Simulation summary

crystal  space group  system  method  result  observed
Bi2O2S  No. 164  -  r2SCAN  a-axis lattice constant 3.965 Å; c-axis length 6.800 Å; ρ 8.646 g/cc; average nearest-neighbor distance 2.458 Å  -
F6NiSr  No. 166  -  r2SCAN  a-axis lattice constant 7.106 Å; c-axis length 6.625 Å; ρ 4.476 g/cc; average nearest-neighbor distance 1.884 Å; smallest first-neighbour distance of nickel 1.774 Å; longest Ni bond length in the first coordination shell 1.774 Å  a = 7.074, c = 6.656 Å (diffraction)
Xe  No. 194  external pressure of 4.5 GPa  HSE06+D3  a-axis lattice constant 3.900 Å; c-axis length 6.371 Å; ρ 5.196 g/cc; average nearest-neighbor distance 3.900 Å; smallest first-neighbour distance of xenon 3.900 Å; longest Xe bond length in the first coordination shell 3.901 Å  Xe (P63/mmc): a = 4.34 Å (film, 26 K); Xe (solid, Fm-3m) at ambient pressure: density 3560 kg/m³ (solid)
ordered Ga0.75Al0.25P0.5Sb0.5  No. 156  -2% uniaxial strain parallel to [11-20]  r2SCAN  a-axis lattice constant 4.089 Å; c-axis length 13.59 Å; ρ 4.634 g/cc; average nearest-neighbor distance 2.439 Å; smallest first-neighbour distance of antimony 2.561 Å; longest Sb bond length in the first coordination shell 2.651 Å  -
ordered Zr0.5Ti0.5N  No. 59  -  r2SCAN  a-axis lattice constant 3.125 Å; cell parameter along the b axis 4.448 Å; c-axis length 6.256 Å; ρ 6.382 g/cc; average nearest-neighbor distance 2.169 Å  -
ordered Sn0.6Si0.4  No. 44  +0.5% uniaxial strain parallel to [010]  r2SCAN  a-axis lattice constant 4.300 Å; cell parameter along the b axis 4.349 Å; c-axis length 30.70 Å; ρ 4.769 g/cc; average nearest-neighbor distance 2.607 Å; smallest first-neighbour distance of silicon 2.477 Å  -
BeTe  F-43m  +0.5% biaxial strain in the (111) plane  r2SCAN  a-axis lattice constant 5.678 Å; ρ 4.957 g/cc; average nearest-neighbor distance 2.452 Å; smallest first-neighbour distance of tellurium 2.452 Å; longest Te bond length in the first coordination shell 2.461 Å; lattice strain Δd/d0 of the (111) planes -0.192 %  unstrained BeTe (F-43m): density 5.09 g/cm³; unstrained BeTe (sphalerite, F-43m): a = 5.626 Å (298 K)
ordered In0.5Al0.25Ga0.25S  No. 8  under biaxial strain of +0.5% in the (010) plane  r2SCAN  a-axis lattice constant 11.04 Å; cell parameter along the b axis 6.863 Å; c-axis length 6.139 Å; ρ 3.898 g/cc; average nearest-neighbor distance 2.400 Å; smallest first-neighbour distance of sulfur 2.228 Å  -
GaHfMgZn  No. 47  under biaxial strain of +2.25% in the (010) plane  r2SCAN  a-axis lattice constant 3.978 Å; cell parameter along the b axis 4.082 Å; c-axis length 4.392 Å; ρ 7.866 g/cc; average nearest-neighbor distance 2.850 Å; smallest first-neighbour distance of zinc 2.850 Å  -
BaN8OSi6  No. 44  -  r2SCAN  a-axis lattice constant 8.120 Å; cell parameter along the b axis 9.716 Å; c-axis length 4.840 Å; ρ 3.773 g/cc; average nearest-neighbor distance 1.749 Å; smallest first-neighbour distance of barium 2.808 Å  a = 8.063, b = 9.665, c = 4.831 Å (X-ray diffraction, on the paper's own axes)
Zr2Se  P63/mmc  +1% biaxial strain in the (11-20) plane  r2SCAN  a-axis lattice constant 3.529 Å; c-axis length 12.46 Å; ρ 6.525 g/cc; average nearest-neighbor distance 2.787 Å; smallest first-neighbour distance of zirconium 2.787 Å; longest Zr bond length in the first coordination shell 2.795 Å  -
KGaSe2  C2/c  -  r2SCAN  a-axis lattice constant 8.440 Å; cell parameter along the b axis 10.71 Å; c-axis length 6.297 Å; ρ 3.654 g/cc; average nearest-neighbor distance 2.651 Å; conventional-cell β 121.6 degrees  -